Calculated properties

When CaF2-type NiSi$_{2}$ is calculated with GFN1-xTB (tight binding), the volume is 15 Å3/atom. In the lab, NiSi2 (Fm-3m) shows a volume of 13.17 Å³/atom (diffraction).
We ran PBEsol on BaZn$_{2}$PAs in P3m1 (cell parameters taken from SrZn$_{2}$PAs) and found that its theoretical minimum direct band gap is 0.522 eV.
We ran PET-OMat-S (machine-learned potential) on a 2D sheet of Ti$_{2}$Cl$_{3}$Br$_{3}$ (under an in-plane biaxial strain of +0.5%) and found that its strain energy per atom is 0.154 meV atom⁻¹ and its mean in-plane stress (σ$_{xx}$ + σ$_{yy}$)/2 (negative in compression) is 0.114 N/m.
When Ba$_{3}$ZrTi$_{2}$O$_{9}$ in Amm2 is calculated with MACE-MPA-0+D3(BJ) (machine-learned potential), the E$_{f}$ is -3.4 eV/atom.
When a 2D sheet of Sn$_{3}$MgO$_{4}$ is calculated with HSE06@PBE, the theoretical energy gap is 3.5 eV.
When GaB$_{3}$N$_{2}$Sb$_{2}$ in R3m is calculated with rev-vdW-DF2, the volume is 14 Å3/atom.
We ran PBE on LaLuAl$_{2}$O$_{6}$ in R32 and found that its volume is 11 Å3/atom.
When InAlSb2 in Cm is calculated with WC, the theoretical energy gap is 0.0 eV.
When IrPdNi2Si2Ge2 in Pm (+0.75% biaxial strain in the (001) plane) is calculated with LDA, the density of states within about 0.2 eV of the Fermi energy is 0.303 states/eV per atom.
We ran PBEsol on HfZr$_{2}$N$_{3}$ in P$\bar{3}$m1 (-2% biaxial strain parallel to (0001)) and found that its density of states within about 0.2 eV of the Fermi energy is 0.293 states/eV per atom, its strain energy per atom is 14.52 meV atom⁻¹ and its average of the two in-plane principal stresses (tension taken as positive) is -10.20 GPa.
When RuCuBC in Amm2 is calculated with PET-OMat-S (machine-learned potential), the E$_{f}$ is 0.4 eV/atom.
When B2 CoAl (+2% biaxial strain parallel to (001)) is calculated with WC, the theoretical energy gap is 0.0 eV. When unstrained CoAl (Pm-3m) is measured, the band gap is 0 eV (metallic, no gap).
When stannite Cu$_{2}$FeSnS$_{4}$ (+3% uniaxial strain parallel to [110]) is calculated with PBE, the volume is 20 Å3/atom. When unstrained Cu2FeSnS4 (I-42m) is measured, the volume is 19.91 Å³/atom (diffraction).
When Cu$_{2}$Cd$_{2}$N in P4/mmm is calculated with LDA, the density of states within about 0.2 eV of the Fermi energy is 0.344 states/eV per atom.
We ran PBE on ilmenite MnCoO$_{3}$ and found that its volume is 10 Å3/atom.
We ran PBE on ScAlSi$_{2}$O$_{7}$ in C2 and found that its E$_{f}$ is -3.0 eV/atom.